## C8H8N2S2 (C2/c), at 3 GPa
r²SCAN+D3(BJ) results
volume: 9 A^3/atom

## V3Au (Pm-3m)
PET-OMAD-S (machine-learned potential) results
volume: 14 A^3/atom
measured: volume = 15.57 Å³/atom (diffraction)

## RbScGaF7 (Amm2), +1.2% uniaxial strain parallel to [001]
DFT (PBEsol) results
volume: 14 A^3/atom

## C15H10O2 (P-1), at 0.5 GPa
HSE06+D3(BJ) results
remark: doubtful: the cell isn't fully relaxed
volume: 9 A^3/atom
measured: C15H10O2 (P-1) at ambient pressure: volume = 9.78 Å³/atom (296 K, diffraction)

## BaPdO3 (P63/mmc)
r2SCAN meta-GGA results
volume: 15 A^3/atom

## Pb3SiO (Pm-3m)
revTPSS results
volume: 24 A^3/atom

## Ba2OsAs2 (I4/mmm)
MACE-MPA-0 (machine-learned potential) results
volume: 33 A^3/atom

## C20H16Br4FeS8Se8 (P-1), -0.5% uniaxial strain parallel to [010]
rVV10 results
volume: 16 A^3/atom